DFT results

cotunnite (lead dichloride) (Pnma) (biaxially strained by +4.5% in the (001) plane) was studied in PBE0@PBE, where its calculated smallest direct gap equals 5.600 eV. In experiments on unstrained PbCl2 (orthorhombic, Pnma), the band gap is 4.88 eV (298 K). Within PBE+D3(BJ), ScNbSe$_4$ (P$\bar{6}$m2) (biaxially strained by +1.2% in the (0001) plane) (remark: doubtful) is found to have an energy relative to the unstrained cell of 2.566 meV/atom. PdCuAuSn (Pmm2) (biaxially strained by -2.4% in the (100) plane) was studied in MACE-MPA-0 (machine-learned potential), where its volume equals 16.5 Å³ per atom. TaSi3C4 (Cm) was studied in PET-OMAD-S (machine-learned potential), where its shear modulus (Hill average) equals 115.5 GPa, its Young's modulus (Hill average) equals 292.2 GPa, its Poisson's ratio (Hill average) equals 0.265, its longitudinal speed of sound in a polycrystal equals 7.686 km/s, its transverse speed of sound in a polycrystal equals 4.344 km/s and its elastic Debye temperature equals 654.3 K. WMoN$_2$ (Pmc2$_1$) (biaxially strained by -1.5% in the (100) plane) was studied in LAK, where its density of states within about 0.2 eV of the Fermi level equals 0.322 states/eV per atom. Within Stillinger-Weber (force field), CdHg$_3$Zn$_2$Se$_6$ (P3m1) is found to have an elastic constant C44 of 18.06 GPa, a Poisson's ratio (Hill average) of 0.323, a longitudinal speed of sound in a polycrystal of 3.532 km/s, a transverse speed of sound in a polycrystal of 1.807 km/s and an elastic Debye temperature of 203.1 K. face-centered cubic metallic rhodium was studied in DFT (r2SCAN), where its bulk modulus equals 283 GPa. Measurements on it find a bulk modulus of 270.4 GPa (measurement temperature between 1 and 300 K). Within GFN1-xTB (tight binding), Ga$_4$P$_3$As (Cm) (ε_[010] = +3%, uniaxial) is found to have a volume of 23.1 Å³ per atom. Sc2InAlO6 (R3) (R3 order with 100% unlike pairs) was studied in DFT (PBE), where its volume equals 11.4 Å³ per atom. PtPd$_2$Ni$_3$Si$_3$ (Amm2) (+1.12% [010]/[001] shear strain) was studied in DFT (PBE), where its density of states within about 0.2 eV of the Fermi level equals 0.253 states/eV per atom, its energy relative to the unstrained cell equals 0.298 meV/atom and its shear stress equals 0.675 GPa. In$_3$Ga$_5$N$_4$As$_4$ (P3m1) (ε_[1$\bar{1}$00] = +1.5%, uniaxial) was studied in DFT (PBE), where its mean transverse strain equals -0.438 %. Within DFT (r2SCAN), BaInAs (P3m1) (in the SrInAs lattice) is found to have a calculated band gap of 0.29 eV. Within DFT (r2SCAN), InGa2AlO6 (R3) (R3 order with 50% unlike pairs) (remark: doubtful: it includes the strain energy of another functional's geometry) is found to have an energy relative to the R3 order with 54% unlike pairs of 12.87 meV/atom. Ga$_2$Al$_3$N$_5$ (I$\bar{4}$m2) (pressure: 6 GPa) was studied in DFT (PBE), where its calculated smallest direct gap equals 2.958 eV. In experiments on Ga2Al3N5 (alloy, P63mc), the band gap is 5.0 eV (film, 10 K, band-edge photoluminescence peak). TaWS$_2$Se$_2$ (P3m1) was studied in PBE+D3(BJ), where its density of states within about 0.2 eV of the Fermi level equals 0.427 states/eV per atom. Within DFT (PBEsol), LiVNCl (P$\bar{6}$m2) is found to have a formation energy of -0.77 eV per atom. Within MACE-MPA-0+D3(BJ) (machine-learned potential), CaZn$_3$O$_4$ (Amm2) (biaxially strained by -2% in the (010) plane) is found to have a volume of 13.7 Å³ per atom. SrCa$_2$F$_6$ (P$\bar{3}$m1) ((0001) plane strained biaxially by -3.6%, remaining dimensions unchanged) was studied in DFT (PBEsol), where its calculated smallest direct gap equals 7.636 eV. Within DFT (PBE), LaBiAl$_2$O$_6$ (I$\bar{4}$2m) (biaxially strained by +1.2% in the (001) plane) is found to have a calculated smallest direct gap of 2.485 eV. Within MS2, TaIrCo$_2$ (P4/mmm) is found to have a density of states within about 0.2 eV of the Fermi level of 0.482 states/eV per atom and a mean Fermi velocity of 3.803 10⁵ m/s. Hf$_2$W$_2$N$_5$ (C2/m) was studied in DFT (PBEsol), where its calculated band gap equals 0.00 eV. Within DFT (PBEsol), PbSn (R$\bar{3}$m) (biaxially strained by +1.5% in the (10$\bar{1}$0) plane) is found to have a density of states within about 0.2 eV of the Fermi level of 0.521 states/eV per atom, a mean Fermi velocity of 13.18 10⁵ m/s and a mean in-plane stress, positive in tension of 0.246 GPa. MnCoPt$_2$ (Pmmm) was studied in DFT (PBE), where its lattice constant a equals 2.747 Å, its lattice constant b equals 3.711 Å, its lattice constant c equals 5.480 Å, its density equals 14.98 g/cm³ and its mean distance to the nearest neighbour equals 2.679 Å. Ba$_2$ZrTiO$_6$ (P4/mmm) (pressure: 16 GPa) was studied in PBE+U, where its volume equals 13.0 Å³ per atom. Within DFT (PBEsol), MnSe (P63/mmc) (+0.5% biaxial strain in the (10-10) plane) is found to have a largest spin moment on one atom of 3.863 μB, an energy relative to the unstrained cell of 0.255 meV/atom and a mean in-plane stress, positive in tension of 0.591 GPa. Within PET-OMat-S (machine-learned potential), D019 Ti3Ga (P63/mmc) is found to have an elastic constant C11 of -17.17 GPa, an elastic constant C12 of 273.7 GPa, an elastic constant C13 of 77.35 GPa, an elastic constant C33 of 192.1 GPa and an elastic constant C44 of 47.34 GPa. Within DFT (PBEsol), Ta$_4$V$_2$C$_3$N$_3$ (P$\bar{6}$2m) is found to have a formation energy of -0.78 eV per atom. AlBN2 (P3m1) was studied in PET-OMat-S+D3(BJ) (machine-learned potential), where its formation energy equals -1.09 eV per atom. TaNbAs$_2$ (Imm2) (biaxially strained by +0.8% in the (100) plane) was studied in LAK, where its volume equals 18.2 Å³ per atom. Within DFT (PBE), MnFe$_2$Ni$_2$ (I4mm) is found to have a volume of 10.8 Å³ per atom. Within rSCAN, BiInTa$_2$Se$_8$ (P2) (pressure: 2 GPa) is found to have a calculated band gap of 0.00 eV. Within DFT (PBE), Ca$_2$Zn$_2$S$_3$Se (P3m1) is found to have a mean electron effective mass of 0.22 electron masses.